First-principles data

| Crystal | Symmetry | System | Method | Remark | Calculated band gap [eV] | expt. |
|---|---|---|---|---|---|---|
| cadmium tin arsenide | Cm | at the lattice parameters of HgSnAs2 | HSEsol | - | 0.00 | unstrained CdSnAs2 (I-42d): band gap = 0.22 eV (polycrystal, 98% dense, thermal activation of high-temperature resistivity) |
| MgSn2O3 | P3m1 | - | LDA | doubtful: it relaxed to a cell whose proportions differ from the given one's by over 8% | 0.77 | - |